DFT results

With r²SCAN, we obtain for a neutral O vacancy (4-fold site) in Pm2O3 (P-3m1) (30-atom cell) an average outward displacement of the defect's nearest neighbors of 0.016 Å and a maximum host-atom displacement of 0.063 Å.
With MACE-MPA-0 (machine-learned potential), we obtain for a neutral Sc interstitial in Sc3Cu6Ga5 (C2/m) (28-atom cell, from the pure elements) a formation energy E_f of 0.88 eV.
With LDA, we obtain for the (100) facet of orthorhombic InMgNi (Pnma, orthorhombic) (17.0-Å-thick slab) a work function of 3.94 eV.
Calculations on Sr2NiSbO6 (Fm-3m) with TM yield a heat of formation of -2.09 eV atom⁻¹.
With r2SCAN+rVV10, we obtain for tetragonal Cu₂GaMn (P4/mmm, tetragonal) a density of states N(E) averaged over approximately EF ± 0.4 eV of 0.361 states/eV per atom and a max. atomic spin moment ms of 3.594 μB.
With r²SCAN, we obtain for the (010) surface of MnCr2TaO8 (Cmmm) (9.6 Å film) (remark: not the ground state) a surface formation energy of 0.97 J/m2.
With HSE06, we obtain for the (010) surface of CrAu8Ag2 (P-1) (9.8 Å film) (remark: not the ground state) a calculated energy band gap of 0.00 eV.
Calculations on the (110) facet of monoclinic NbW₄ (C2/m, monoclinic) (12.7-Å-thick slab) with r²SCAN yield a mean NN distance of 2.656 Å, a film thickness measured between the outermost atomic centers of 11.54 Å and a minimum distance between any two atoms of 2.553 Å.
Calculations on Al substituting for Sb (Al_Sb) in rhombohedral Sb₂Se₂Te (R3̄m, rhombohedral) (substitution level 1/26) with rVV10 yield a ΔE_sub of -0.78 eV.
With optB86b-vdW, we obtain for monoclinic C₃Si₂ (Cm, monoclinic) (remark: doubtful: it includes the strain energy of another functional's geometry) a heat of formation of 0.19 eV atom⁻¹.
Calculations on rhombohedral Ag₂Br₆Ru (R3̄, rhombohedral) with HSE06+D3(BJ) yield a net magnetization of 0.22 μB per atom.
Calculations on Sb substituting for Be in BeCN2 (I-42d) (1 in 12) with HSE06 (remark: doubtful: it includes the strain energy of another functional's geometry) yield a ΔE_sub of 5.70 eV.
Calculations on the (110) facet of tetragonal CoMo₄Ta₅ (P4/mmm, tetragonal) (9.0-Å-thick slab) with r²SCAN yield a calculated energy band gap of 0.00 eV.
With PBEsol, we obtain for monoclinic Cl₆K₂Pu (C2/m, monoclinic) a lattice parameter a of 12.62 Å, a cell length b of 7.158 Å and a lattice parameter c of 7.364 Å. As measured, it has b = 7.611 Å (powder X-ray diffraction, on the paper's own axes).
Calculations on a neutral Hf vacancy (site 2 of 3) in Hf3NbCN2 (Imm2) (35-atom cell) with BLYP yield a density of states N(E) averaged over approximately EF ± 0.4 eV of 0.451 states/eV per atom.
With HSE06, we obtain for the (100) facet of tetragonal Ir₅Rh₄ (I4/mmm, tetragonal) (8.1-Å-thick slab) (remark: doubtful) a density of states N(E) averaged over approximately EF ± 0.2 eV of 0.840 states/eV per atom.
With PBEsol, we obtain for tetragonal CdHg₂PbSe₄ (I4̄2m, tetragonal) a bulk modulus K of 46 GPa.
With r²SCAN, we obtain for a neutral Se-on-Pb antisite in PbCd3SSe3 (Pmm2) (32-atom cell) an average outward displacement of the defect's nearest neighbors of -0.023 Å and a maximum host-atom displacement of 0.787 Å.
Calculations on the (110) facet of monoclinic O₈Sn₃Sr₂ (C2/m, monoclinic) (11.1-Å-thick slab) with rigid-ion Morse (force field) yield a surface formation energy of 1.22 J/m2.
With r²SCAN, we obtain for the (001) facet of monoclinic Ag₂Au₃In (P2/m, monoclinic) (12.8-Å-thick slab) a mean NN distance of 2.859 Å, a film thickness measured between the outermost atomic centers of 11.30 Å and a minimum distance between any two atoms of 2.845 Å.
Calculations on orthorhombic Al₆Fe (Cmcm, orthorhombic) with LAK yield a density of states N(E) averaged over approximately EF ± 0.4 eV of 0.287 states/eV per atom.
Calculations on orthorhombic Ce₄CuIn₂Pt₃ (Amm2, orthorhombic) with PBEsol yield a Ce₂Pt₂In–Ce₂Cu₂In mixing energy (P4/mbm endmembers as reference) of -11.30 meV per atom.
With PBEsol, we obtain for tetragonal O₈Si₃Sn (P4̄m2, tetragonal) a mean atomic volume of 19.6 Å3/atom.
Calculations on the (100) facet of tetragonal AgHfZr (I4mm, tetragonal) (6.4-Å-thick slab) with LDA yield a work function of 3.77 eV.